formula & space group & system & functional & remark & result & observed \\
\hline
wurtzite SZn & - & on the r2SCAN structure & G0W0 from PBE & - & theoretical band gap Eg 3.51 eV & band gap = 3.91 eV (2H, 2 K, gap at Gamma) \\
paraelectric ISSb & Pnma & - & HSE06+D3 & - & theoretical band gap Eg 2.19 eV & optical gap = 1.95 eV (paraelectric, 300 K, optical absorption edge) \\
cubic AsIn & F4̄3m & - & revPBE & - & lattice parameter a 6.235 Å & a = 6.05 Å (single crystal, 300 K) \\
tetragonal AgInS₂ & - & - & RPBE & - & formation energy -0.42 eV atom⁻¹ & - \\
bunsenite (NiO) & - & - & DFT-PBE & of the electrons alone, at long wavelengths & refractive index 4.11; birefringence 0.000 & refractive index = 2.27 (bunsenite, rock-salt, at 671 nm), size of the birefringence = 0.003 (at 590 nm, thin layer, single antiferromagnetic domain below Néel temperature, optic axis [111], approximate) \\
orthorhombic O₂₀P₅Rb₃Ti₃ & Pca2₁ & - & r²SCAN0 & - & lattice parameter a 18.255 Å; unit-cell parameter b 6.276 Å; c lattice constant 14.751 Å & a = 18.297, b = 6.304, c = 14.794 Å (orthorhombic, single crystal, 296.15 K, single-crystal XRD, on the paper's own axes) \\
B20 GaPd & - & - & PET-OMATPES (a learned potential that was trained on r²SCAN), at its own relaxed structure and not DFT's & - & formation energy -0.66 eV atom⁻¹ & formation enthalpy = -143.2 kJ/mol (powder, direct synthesis calorimetry) \\
hexagonal Bi₂Ge₃O₉ & P6₃/m & - & PBE+D3 & - & lattice parameter a 7.009 Å; c lattice constant 10.005 Å & a = 7.006, c = 9.786 Å (diffraction) \\